Calculated properties

crystal  symmetry  case  method  remark  atomic volume [Å³ per atom]  experiment
Ni3Bi  I4/mmm  -  DFT-PBEsol  -  13.4  -
TlKIn₂O₂  Cm  at 2 GPa  DFT-PBEsol  -  20.3  -
Mn₄P₃  C2/m  at 6 GPa  DFT-PBEsol  -  11.0  -
Hg₃Zn₄S₃Te₄  R3m  -  DFT-PBEsol  -  26.8  -
cubic perovskite lanthanum scandium oxide  Pm3̄m  -  revTPSS  -  13.4  LaScO3 (Pnma): volume = 13.31 Å³/atom (diffraction)
ReAu₃Cu  C2/c  -3% isotropic strain within the (100) plane  DFT-PBEsol  doubtful: the cells may differ in a second way, such as a distortion that only some of them made, so their differences needn't come from the stated change  15.3  -
ZrCo₂Sb  P6₃/mmc  -  DFT-PBEsol  -  15.2  -
Ni₆FeCo₅  Immm  -  MEAM (force field)  -  11.2  -
B4NPAs2  P-4m2  -  DFT-r2SCAN  -  11.1  -
Si₇C₅Ge₂  R3m  -  r2SCAN+rVV10  -  13.2  -
Ba2Os3O8  C2/m  -  DFT-r2SCAN  -  15.2  -
V₅Mo  P3̄m1  -  MS0  -  13.6  -